First-principles data

manganese tetraboride, (010)-oriented film, around 11 Å in thickness by HISS (remark: doubtful) => workfunction 5.86 eV
MgTe in Fm-3m by DFT (LDA) => mean atomic volume 25.9 Å³ per atom [measured: MgTe (P63mc): volume 32.42 Å³/atom (diffraction)]
CaCu₂In in No. 51 by hybrid DFT (HSE06) (remark: doubtful: it includes the strain energy of another functional's geometry) => formation energy -0.25 eV/atom
NaLi₂Sb in No. 225, (110) face, 16.7 Å thick layer by HISS+SOC => computed smallest direct gap 1.412 eV
Ti₅CuAl₄ in No. 123, (101) face, 8.3 Å thick layer by DFT (LDA) => workfunction 3.56 eV
KTlTe₂ in No. 140, As_Te center, substitution level 1/16 by optB86b-vdW (remark: doubtful: it includes the strain energy of another functional's geometry) => energy of substitution 1.48 eV
T′-lanthanum cuprate in No. 139, Si_Cu center, substitution level 1/5 by MACE-MPA-0 (machine-learned potential) (remark: doubtful) => energy of substitution -5.25 eV
ZrN in P-62m by AM05 => N(E) within ~0.4 eV of E_F 0.582 states/eV per atom
CaLaAgTe₃ in No. 11, (010) face, 8.7 Å thick layer by MACE-MPA-0+D3(BJ) (machine-learned potential) => specific surface energy 0.90 J/m^2
Zr4CuC2N in R-3m, (11-20) surface, 6.6 Å film by SOGGA => workfunction 2.97 eV
Be₂Hf in No. 191, (112̄0) face, 15.1 Å thick layer by r2SCAN+SOC => N(E) within ~0.2 eV of E_F 0.728 states/eV per atom
Rb₃CrH₆ in No. 225, (110) face, 12.3 Å thick layer by hybrid DFT (HSE06) => specific surface energy 0.31 J/m^2
Tl₂TiO₃ in No. 62, (100) face, 12.6 Å thick layer by DFT (r2SCAN) => specific surface energy 0.30 J/m^2
Be2Zn5Hg3Te10 in Pm by DFT (PBEsol) => computed E_g 0.63 eV
RbNa5As2 in Immm, (010) surface, 4.5 Å film by hybrid DFT (HSE06) => E_vac − E_VBM 2.91 eV
Ga₂Al₃BSb₂As₄ in No. 8 by DFT (r2SCAN) => mean atomic volume 23.3 Å³ per atom
NbZnGa in No. 129, (001) face, 13.6 Å thick layer by DFT (PBEsol) => specific surface energy 2.22 J/m^2
Zn₄Se₅O₃ in No. 215 by revTPSS => N(E) within ~0.4 eV of E_F 0.959 states/eV per atom
CaMgZn₂Al₂ in No. 164, neutral Ca_Mg center, 36 atoms per supercell by r2SCAN+D3(BJ)-ATM => N(E) within ~0.4 eV of E_F 0.354 states/eV per atom
MgWRh2 in P4/mmm, (110) surface, 8.1 Å film by hybrid DFT (HSE06) => N(E) within ~0.2 eV of E_F 0.508 states/eV per atom
Zn₂Ga in No. 139 by DFT (r2SCAN) => N(E) within ~0.4 eV of E_F 0.235 states/eV per atom
ScRuNiZn in No. 216 by SevenNet-0 (machine-learned potential) => modulus of rigidity (Hill average) 29.92 GPa, VRH Young's modulus 83.29 GPa, elastic stiffness c11 158.1 GPa, elastic stiffness c12 113.2 GPa, elastic stiffness c44 36.29 GPa, isotropic Poisson ratio (VRH) 0.392
CrRh₄ in No. 87, (110) face, 12.6 Å thick layer by DFT (r2SCAN) (remark: doubtful: a reported test of magnetic order or of stability may not show what is said of it) => total magnetic moment per atom 0.24 μB/atom
γ-TiAl in P4/mmm, Fe substituting for Al, 12.5% Fe by HSE12 => spin polarization P close to the Fermi level 19.03 %, total spin moment m_s of the cell 5.736 μ_B, largest single-site spin moment (m_max) 3.259 μ_B
RhCu₅ in No. 155, (101̄0) face, 7.6 Å thick layer by DFT (r2SCAN) => specific surface energy 1.93 J/m^2
Sr₂MgBi₂ in No. 36, (110) face, 18.8 Å thick layer by HISS => computed E_g 1.01 eV
Ti₃Ir₂CoGa₂Al in No. 38 by MS-PBEl (remark: doubtful: it includes the strain energy of another functional's geometry) => formation energy -0.78 eV/atom
Ni3Sn-type Ti₃In, Sc_Ti center, substitution level 1/18 by DFT (PBEsol) => N(E) within ~0.4 eV of E_F 1.288 states/eV per atom
NbRh₂Al, (110)-oriented film, around 8 angstroms thick, outermost aluminum swapped out for tin by DFT (r2SCAN) => computed E_g 0.00 eV
V₅RuFe₄ in No. 123, (101) face, 8.5 Å thick layer by MACE-MPA-0 (machine-learned potential) => specific surface energy 2.83 J/m^2
rutile magnesium fluoride in No. 136, (110) face, 13.1 Å thick layer by PET-MAD-S 1.6 (machine-learned potential) => specific surface energy 0.77 J/m^2
MnAsS₄, Ge_As center in a sheet, substitution level 1/6 by BEEF-vdW => N(E) within ~0.4 eV of E_F 0.242 states/eV per atom, spin polarization P close to the Fermi level -36.30 %, total spin moment m_s of the cell 13.34 μ_B, largest single-site spin moment (m_max) 2.576 μ_B